half-Heusler GePtTi, +1% (111) biaxial strain, out-of-plane dimension fixed by HSE (remark: doubtful: it includes the strain energy of another functional's geometry) -> elastic strain energy 2.514 meV per atom
Fe3MnNi4 (P2/m), +1.5% (001) biaxial strain, out-of-plane dimension fixed by AM05 -> computed VBM–CBM gap 0.0 eV
rutile SnO2 (P42/mnm) by GGA-PBEsol -> me* 0.16 m0 [experiment: electron mass 0.3 m_e (density-of-states)]
AsSbSe2Te, freestanding sheet by GGA-PBE -> in-plane ⟨Y2D⟩ 57.79 N/m
SSe3Sn2 (P-3m1), under biaxial strain of +3% in the (0001) plane by PBE0@PBE -> computed VBM–CBM gap 1.4 eV
magnesium metagermanate (C2/m) by SevenNet-l3i5 (machine-learned potential) -> atomic volume 11 A^3/atom [experiment: MgGeO3 (C2/c): volume 10.88 Å³/atom (293 K, diffraction)]
CdSnPSb (R3m), at 2 GPa by GGA-PBEsol -> D(E) averaged from about 0.2 eV below to about 0.2 eV above EF 0.372 states/eV per atom
CrGa8Lu2 (P4/mmm) by GGA-PBE -> computed gap between occupied and unoccupied bands at the sampled k-points (may overestimate the band gap, reported as 0 below 0.1 eV) 0.00 eV
B5GaN6 (P-62m), under biaxial strain of -0.8% in the (11-20) plane by rev-vdW-DF2 -> atomic volume 10 A^3/atom
GeSSe (Pc) by PET-OMat-S+D3(BJ) (machine-learned potential) -> atomic volume 25 A^3/atom
Co2GeSi (P2_1) by CHGNet 0.3.0 (machine-learned potential) -> atomic volume 12 A^3/atom
rock-salt mercuric sulfide (Fm-3m) by GGA-PBE -> D(E) averaged from about 0.2 eV below to about 0.2 eV above EF 0.421 states/eV per atom, avg. Fermi velocity vF 5.470 10⁵ m/s